Calculated properties

formula; space group; system; method; remark; phonon-limited resistivity at 300 K [μΩ cm]; experimental value
AgPd3Zr2; P4mm; -; r2SCAN; -; 9; -
ordered TiIn0.5Al1.5; Cmmm; -; PBEsol; -; 17; -
LaAuGa2; R-3m; -; r2SCAN; -; 27; -
Ti6GaC; R-3; -; r2SCAN; doubtful; 115; -
NbO; Pm-3m; +1% uniaxial strain along [111], other dimensions held; PBEsol; -; 15; unstrained NbO (Pm-3m): resistivity = 21 μΩ cm (295 K)
Pd3W; I4/mmm; -; PBEsol; -; 17; -
Ta2CSi; Pmc21; -; PBEsol; -; 69; -
Hf4CB3; Pm-3m; -; PBEsol; -; 8; -
PtBaSi3; I4mm; -; PBEsol; -; 24; -
Ti4C3; R3m; same cell size and shape as Mo4C3; PBEsol; doubtful; 76; -
LaSiAl3; I4mm; same cell size and shape as LaGaAl3; r2SCAN; -; 29; -
CuRh2Ta; P4/mmm; -; r2SCAN; -; 9; -